First-principles data

We ran PBE0@PBE on PHF2 (P212121) and found that its calculated band gap is 4.93 eV. When ZnSn3O4 (I4mm) is calculated with HSE06@PBE, the calculated band gap is 1.89 eV. When CrTaO4 (Cmmm) (-3% biaxial strain in the (001) plane, other dimensions held) is calculated with PBE, the calculated band gap is 0.00 eV. Measurements on unstrained CrTaO4 (alloy, P42/mnm) find a band gap of 2.82 eV (UV-vis diffuse reflectance). We ran PBE0@PBE on HfGeSi4N8 (R3m) (-3% biaxial strain in the (10-10) plane) and found that its calculated band gap is 3.39 eV. When Sc2InAlN4 (Pmmm) is calculated with HSE06, the calculated band gap is 2.01 eV. When AlCr4S8 (F-43m) is calculated with PBEsol, the calculated band gap is 0.00 eV. When Mo3WTe8 (Pm) (-1% biaxial strain in the (001) plane) is calculated with r²SCAN+rVV10, the calculated band gap is 0.00 eV. We ran SCAN on TiSiC2 (P63mc) and found that its calculated band gap is 1.19 eV.